PBEsol gives ordered Sn$_{0.5}$Ge$_{0.5}$Se (R$\bar{3}$m) (uniaxial [11$\bar{2}$0] strain of +2.4%) a c-axis lattice parameter of 19.84 Å, a crystal density of 6.026 g/cm³, a mean NN distance of 2.842 Å, a minimum first-shell distance around Se of 2.806 Å, a d$_{max}$ from Se to its first coordination shell of 2.962 Å and a mean ε$_{trans}$ of -0.727 %. PBE predicts that alpha-Si3N4 (P31c) (+2.4% biaxial strain in the (10-10) plane) has a c-axis lattice parameter of 5.796 Å, a crystal density of 3.019 g/cm³, a mean NN distance of 1.754 Å, a minimum first-shell distance around N of 1.743 Å, a d$_{max}$ from N to its first coordination shell of 1.786 Å and an ε$_{zz}$ (z normal to the (10$\bar{1}$0) plane) of -1.521 %. In experiments on unstrained Si3N4 (α, P31c), a = 7.75, c = 5.618 Å and the density is 3.2 g/cm³ (ceramic, hot pressed). r2SCAN gives TaVCN (P31m) (uniaxial [11$\bar{2}$0] strain of -0.75%) a c-axis lattice parameter of 5.516 Å, a crystal density of 10.66 g/cm³, a mean NN distance of 2.135 Å, a minimum first-shell distance around V of 2.102 Å, a d$_{max}$ from V to its first coordination shell of 2.139 Å and a mean ε$_{trans}$ of 0.163 %. PBE predicts that Ti7NbC4 (R3m) (+2.4% biaxial strain in the (10-10) plane) has a c-axis lattice parameter of 15.31 Å, a crystal density of 4.730 g/cm³, a mean NN distance of 2.109 Å, a minimum first-shell distance around Ti of 2.082 Å, a d$_{max}$ from Ti to its first coordination shell of 2.147 Å and an ε$_{zz}$ (z normal to the (10$\bar{1}$0) plane) of -1.659 %. PBEsol predicts that the potassium silver telluride KAgTe (P4/nmm) (uniaxial [100] strain of +1%) has a c-axis lattice parameter of 7.841 Å, a crystal density of 5.167 g/cm³, a mean NN distance of 3.081 Å, a minimum first-shell distance around Te of 2.882 Å, a d$_{max}$ from Te to its first coordination shell of 2.899 Å and a mean ε$_{trans}$ of -0.231 %. PBE predicts that ordered Sn$_{0.5}$Si$_{0.5}$O$_2$ (P$\bar{3}$m1) (remark: doubtful) has a c-axis lattice parameter of 9.916 Å and a mean distance between the tin site and the 4 closest atoms of 1.885 Å. r2SCAN gives the cobalt vanadium ruthenium oxide CoV$_2$RuO$_6$ (R3) (+1% equibiaxial strain in (0001)) (remark: doubtful: the run may have ended in a false, metastable or unconverged electronic or spin state) a c-axis lattice parameter of 13.79 Å, a crystal density of 6.022 g/cm³, a mean NN distance of 1.932 Å, a minimum first-shell distance around Co of 1.977 Å, a d$_{max}$ from Co to its first coordination shell of 2.064 Å and an ε$_{zz}$ (z normal to the (0001) plane) of -2.679 %. r2SCAN predicts that SnCdS2 (P4/mmm) (+1% uniaxial strain along [100]) has a c-axis lattice parameter of 5.614 Å, a crystal density of 5.487 g/cm³, a mean NN distance of 2.807 Å, a minimum first-shell distance around Sn of 2.807 Å, a d$_{max}$ from Sn to its first coordination shell of 2.821 Å and a mean ε$_{trans}$ of -0.338 %. PBEsol predicts that delafossite LuAgO2 (R-3m) (+0.5% uniaxial strain along [11-20]) has a c-axis lattice parameter of 18.48 Å, a crystal density of 8.459 g/cm³, a mean NN distance of 2.086 Å, a minimum first-shell distance around Lu of 2.220 Å, a d$_{max}$ from Lu to its first coordination shell of 2.224 Å and a mean ε$_{trans}$ of -0.115 %. When unstrained LuAgO2 (R-3m) is measured, a = 3.409, c = 18.588 Å (powder XRD). PBEsol predicts that CeZr intermetallic (R$\bar{3}$m) (remark: doubtful) has a c-axis lattice parameter of 16.13 Å. PBEsol gives wurtzite GaAs (P6$_3$mc) (-1% equibiaxial strain in (10$\bar{1}$0)) a c-axis lattice parameter of 6.509 Å, a crystal density of 5.382 g/cm³, a mean NN distance of 2.434 Å, a minimum first-shell distance around Ga of 2.434 Å, a d$_{max}$ from Ga to its first coordination shell of 2.443 Å and an ε$_{zz}$ (z normal to the (10$\bar{1}$0) plane) of 0.570 %. Experimentally, unstrained GaAs (P63mc) has a = 3.989, c = 6.564 Å (powder). Experimentally, unstrained GaAs (cubic, F-43m) has a density of 5307 kg/m³ (single crystal). PBE+D3(BJ) gives AuHO (Aem2) (-0.8% biaxial strain in the (100) plane) a c-axis lattice parameter of 5.645 Å, a crystal density of 9.449 g/cm³, a mean NN distance of 1.361 Å, a minimum first-shell distance around H of 0.987 Å and a d$_{max}$ from H to its first coordination shell of 0.987 Å. r2SCAN+D3(BJ) gives SiH (P$\bar{3}$m1) (-3% equibiaxial strain in (0001)) (remark: doubtful) a c-axis lattice parameter of 5.085 Å. As measured, unstrained SiH (P-3m1) has a = 3.83, c = 5.4 Å (diffraction). PBE gives ordered Sn$_{0.2}$Ge$_{0.8}$ (R3m) (+2.4% equibiaxial strain in (010)) a c-axis lattice parameter of 52.66 Å, a crystal density of 4.997 g/cm³, a mean NN distance of 2.561 Å, a minimum first-shell distance around Ge of 2.526 Å, a d$_{max}$ from Ge to its first coordination shell of 2.733 Å and an ε$_{zz}$ (z normal to the (010) plane) of -1.500 %. r2SCAN gives RbLaS2 (rubidium lanthanum sulfide) (R-3m) (-1.2% biaxial strain in the (10-10) plane) a c-axis lattice parameter of 22.69 Å, a crystal density of 3.940 g/cm³, a mean NN distance of 3.021 Å, a minimum first-shell distance around La of 2.909 Å, a d$_{max}$ from La to its first coordination shell of 2.925 Å and an ε$_{zz}$ (z normal to the (10$\bar{1}$0) plane) of 0.784 %. Experimentally, unstrained RbLaS2 (α-NaFeO2 type, R-3m) has a = 4.292, c = 22.89 Å (X-ray diffraction). PBE gives Pb$_2$GaSbO$_6$ (P4/mmm) (+2% equibiaxial strain in (100)) a c-axis lattice parameter of 8.300 Å, a crystal density of 8.708 g/cm³, a mean NN distance of 2.138 Å, a minimum first-shell distance around Ga of 1.975 Å, a d$_{max}$ from Ga to its first coordination shell of 2.144 Å and an ε$_{zz}$ (z normal to the (100) plane) of -1.275 %. rev-vdW-DF2 gives GeBi$_2$S$_4$ (R$\bar{3}$m) (remark: doubtful) a c-axis lattice parameter of 44.15 Å. PBE+D3(BJ) gives TaPF (P3m1) (remark: doubtful) a c-axis lattice parameter of 5.399 Å. PBE+D3(BJ) gives ZrSSe (P6$_3$mc) (remark: doubtful) a c-axis lattice parameter of 12.19 Å. PBEsol predicts that the strontium cadmium iron oxide Sr$_2$CdFeO$_4$ (I4/mmm) (-2.4% equibiaxial strain in (100)) has a c-axis lattice parameter of 6.536 Å, a crystal density of 6.219 g/cm³, a mean NN distance of 2.092 Å, a minimum first-shell distance around Cd of 2.218 Å, a d$_{max}$ from Cd to its first coordination shell of 2.218 Å and an ε$_{zz}$ (z normal to the (100) plane) of 1.150 %. PBE+D3(BJ) gives ordered GaTe$_{0.5}$Se$_{0.5}$ (P3m1) (uniaxial [11$\bar{2}$0] strain of +1.6%) a c-axis lattice parameter of 32.25 Å, a crystal density of 5.241 g/cm³, a mean NN distance of 2.517 Å, a minimum first-shell distance around Ga of 2.441 Å, a d$_{max}$ from Ga to its first coordination shell of 2.651 Å and a mean ε$_{trans}$ of -0.396 %. PBE+D3(BJ) gives BiSbSe$_2$Te (R3m) (uniaxial [1$\bar{1}$00] strain of +1%) a c-axis lattice parameter of 28.70 Å, a crystal density of 7.081 g/cm³, a mean NN distance of 2.940 Å, a minimum first-shell distance around Sb of 2.833 Å, a d$_{max}$ from Sb to its first coordination shell of 2.984 Å and a mean ε$_{trans}$ of -0.328 %. Experiment gives unstrained BiSbSe2Te (R3m) a = 4.16, c = 29.41 Å (powder XRD of crushed crystals). PBEsol gives ordered Cd$_{0.2}$Zn$_{0.8}$S (R3m) (-2.4% equibiaxial strain in (10$\bar{1}$0)) a c-axis lattice parameter of 46.44 Å, a crystal density of 4.492 g/cm³, a mean NN distance of 2.311 Å, a minimum first-shell distance around Zn of 2.286 Å, a d$_{max}$ from Zn to its first coordination shell of 2.340 Å and an ε$_{zz}$ (z normal to the (10$\bar{1}$0) plane) of 2.278 %. PBE gives Ge3C (P-4m2) (-1% uniaxial strain along [100]) a c-axis lattice parameter of 5.310 Å, a crystal density of 5.452 g/cm³, a mean NN distance of 2.186 Å, a minimum first-shell distance around C of 2.112 Å, a d$_{max}$ from C to its first coordination shell of 2.125 Å and a mean ε$_{trans}$ of 0.296 %. PBE predicts that the magnesium zinc oxide MgZn$_5$O$_6$ (P$\bar{4}$m2) (uniaxial [100] strain of -1.5%) has a c-axis lattice parameter of 13.97 Å, a crystal density of 5.045 g/cm³, a mean NN distance of 1.995 Å, a minimum first-shell distance around Zn of 1.998 Å, a d$_{max}$ from Zn to its first coordination shell of 2.004 Å and a mean ε$_{trans}$ of 0.514 %. PBE predicts that L10 AuAg (P4/mmm) (+0.5% equibiaxial strain in (100)) has a c-axis lattice parameter of 4.232 Å, a crystal density of 14.12 g/cm³, a mean NN distance of 2.897 Å, a minimum first-shell distance around Ag of 2.897 Å, a d$_{max}$ from Ag to its first coordination shell of 2.952 Å and an ε$_{zz}$ (z normal to the (100) plane) of -0.419 %. PBE gives Pt$_2$CuAl intermetallic (P4/mmm) (-0.5% equibiaxial strain in (100)) a c-axis lattice parameter of 3.514 Å, a crystal density of 14.21 g/cm³, a mean NN distance of 2.654 Å, a minimum first-shell distance around Al of 2.654 Å, a d$_{max}$ from Al to its first coordination shell of 2.827 Å and an ε$_{zz}$ (z normal to the (100) plane) of 0.508 %. PBEsol gives the barium bismuth oxide Ba$_3$Bi$_2$O$_6$ (I4/mmm) (remark: doubtful) a c-axis lattice parameter of 20.14 Å. r2SCAN gives NbMo2N3 (P-6m2) (-0.5% biaxial strain in the (10-10) plane) a c-axis lattice parameter of 17.10 Å, a crystal density of 8.856 g/cm³, a mean NN distance of 2.184 Å, a minimum first-shell distance around Nb of 2.213 Å, a d$_{max}$ from Nb to its first coordination shell of 2.217 Å and an ε$_{zz}$ (z normal to the (10$\bar{1}$0) plane) of 0.442 %. r2SCAN gives In3P2As (I-4m2) (+1.6% biaxial strain in the (100) plane) a c-axis lattice parameter of 18.19 Å, a crystal density of 4.894 g/cm³, a mean NN distance of 2.591 Å, a minimum first-shell distance around As of 2.636 Å, a d$_{max}$ from As to its first coordination shell of 2.651 Å and an ε$_{zz}$ (z normal to the (100) plane) of -1.022 %. PBE+D3(BJ) predicts that the copper oxide CuO (P6$_3$/mmc) (+3% equibiaxial strain in (0001)) (remark: doubtful) has a c-axis lattice parameter of 16.17 Å. PBEsol predicts that Zn3InGaO6 (R3m) (+2.4% uniaxial strain along [1-100]) has a c-axis lattice parameter of 41.11 Å, a crystal density of 6.082 g/cm³, a mean NN distance of 1.971 Å, a minimum first-shell distance around Zn of 1.949 Å, a d$_{max}$ from Zn to its first coordination shell of 2.003 Å and a mean ε$_{trans}$ of -0.830 %.